Computed values

At the DFT (PBEsol) level, SiSn in Pm-3m (at 2 GPa) shows a volume per atom of 19.9 Å³ per atom.
At the SevenNet-l3i5 (machine-learned potential) level, MgSr2B2O6 in #12 (remark: without LO-TO splitting) shows a highest optical phonon frequency at Γ of 1218 cm-1.
At the SevenNet-l3i5 (machine-learned potential) level, Zr3Si3N8 in #146 (-0.8% uniaxial strain parallel to [0001]) shows a volume per atom of 11.9 Å³ per atom.
At the DFT (PBEsol) level, Ti2PbSrO6 in #121 ((001) plane strained biaxially by +4.5%, remaining dimensions unchanged) shows an E_strained − E_unstrained of 54.61 meV per atom and a half-trace of the in-plane stress tensor (compression negative) of 15.05 GPa.
At the DFT (PBEsol) level, La2ScAlO6 in Pm (remark: doubtful) shows a harmonic average of the effective mass of holes over crystal directions of 1.690 m_e.
At the DFT (PBE) level, AlInSc2O6 in #146 (constrained to the Sc2GaAlO6 lattice) shows a computed band gap of 4.17 eV.
According to DFT (r2SCAN), Hg2CdMgTe4 in #25 (+1.5% strain along the [001] axis, no transverse cell relaxation) (remark: doubtful) has a computed band gap of 0.59 eV.
At the PBE+D3(BJ) level, AuBr in P42/ncm (+2.4% biaxial strain in the (001) plane) shows a conduction-band effective mass of 0.92 m_e.
According to DFT (PBE), MnCaSSe in #8 (+0.8% uniaxial strain parallel to [100]) has a largest single-site spin moment (m_max) of 4.649 μ_B.
In experiments on unstrained GaInO3 (β-Ga2O3 type, C2/m), the band gap is 3.3 eV (approximate). According to HSE06@PBE, GaInO3 in #148 (+2% isotropic strain within the (0001) plane) has a computed band gap of 2.68 eV.
According to MACE-MPA-0+D3(BJ) (machine-learned potential), La2Si2O7 in Fd-3m (-0.8% uniaxial strain along [001]) has an E_strained − E_unstrained of 0.566 meV per atom and an applied uniaxial stress (σ > 0 for tension) of -2.017 GPa.
According to DFT (PBE), SiO2 in P6422 (+4.5% biaxial strain in the (0001) plane) has a lowest q = 0 optical phonon frequency ν_opt (minus sign if imaginary) of 79.60 cm-1.
According to WC, Ga3InN2As2 in #6 (+1% uniaxial strain parallel to [010]) has a volume per atom of 18.2 Å³ per atom.
At the DFT (PBE) level, K3Cl2I in P-6m2 shows a formation energy from the elements of -1.80 eV atom⁻¹.
According to DFT (LDA), AlGaIn2As4 in #160 (-0.75% uniaxial strain parallel to [0001]) has a cell parameter a of 4.133 Å, a lattice parameter c of 40.16 Å, a density of 5.250 g/cm3, a mean NN distance of 2.488 Å, a minimum first-shell coordination distance d_min of Al of 2.440 Å and a longest Al–X distance (X = first-shell neighbor) of 2.492 Å.
At the HSEsol level, a freestanding sheet of SnTiHf2S8 shows an IP of 6.91 eV.
At the DFT (PBEsol) level, SnMoSi in #153 ((0001) plane strained biaxially by -3%, remaining dimensions unchanged) (remark: without LO-TO splitting) shows a highest optical phonon frequency at Γ of 359 cm-1.
According to RPBE, lutecium in #194 (6 GPa) has a N(E) within ~0.2 eV of E_F of 1.623 states/eV per atom.
At the PBE+D4 level, Cu7NaO4 in #12 shows a harmonic average of the effective mass of holes over crystal directions of 1.105 m_e.
According to DFT (PBE), Pt4ZrY in #216 has a N(E) within ~0.2 eV of E_F of 0.607 states/eV per atom.
At the DFT (PBE) level, NiCu in #187 (2.5 GPa) shows a volume per atom of 11.2 Å³ per atom.
At the DFT (PBEsol) level, MoBaO2S in #123 (constrained to the SrMoO2S lattice) shows a N(E) within ~0.2 eV of E_F of 0.478 states/eV per atom.
Experiment gives TaN (P63/mmc) a volume of 9.89 Å³/atom (diffraction). According to r2SCAN+rVV10, TaN in P63/mmc has a volume per atom of 10.7 Å³ per atom.
At the DFT (PBEsol) level, cobalt monogermanide in #62 shows a volume per atom of 12.7 Å³ per atom.
At the DFT (r2SCAN) level, TaSiC2 in R3m (-2.4% uniaxial strain along [1-100]) shows a mean transverse normal strain of 0.550 %.
According to PBE+D3, InGa3Al2N6 in Cm (+1.5% biaxial strain in the (001) plane) has a computed smallest direct gap of 1.577 eV.
At the DFT (r2SCAN) level, HfTaNb2C4 in Cmmm shows a volume per atom of 11.5 Å³ per atom.
At the DFT (PBEsol) level, Ge2ZnH6 in #139 shows a DOS at the Fermi level of 0.126 states/eV per atom.
According to DFT (PBEsol), Sn2AuCu2Ni in #107 has a formation energy from the elements of -0.12 eV atom⁻¹.
According to DFT (PBEsol), RuIrCuAl in P4mm has a formation energy from the elements of -0.17 eV atom⁻¹.
In the lab, GaTe0.5Se0.5 (alloy, monoclinic, C2/m) shows a band gap of 1.8 eV (nanostructure, photoluminescence). At the PBE0@PBE level, Ga2TeSe in #160 (+0.75% uniaxial strain parallel to [1-100]) (remark: doubtful: the step to a band edge, which was taken from another method's bands, may not hold here) shows a computed smallest direct gap of 1.015 eV.
Measurements on unstrained Ba2Mn2Sb2O (P63/mmc) find a = 4.703, c = 19.94 Å (295 K, powder X-ray diffraction). According to DFT (PBE), Ba2Mn2Sb2O in P63/mmc (-1.5% uniaxial strain along [0001]) has a cell parameter a of 4.758 Å, a lattice parameter c of 19.81 Å, a density of 5.507 g/cm3, a mean NN distance of 2.567 Å, a minimum first-shell coordination distance d_min of O of 2.001 Å and a longest O–X distance (X = first-shell neighbor) of 2.001 Å.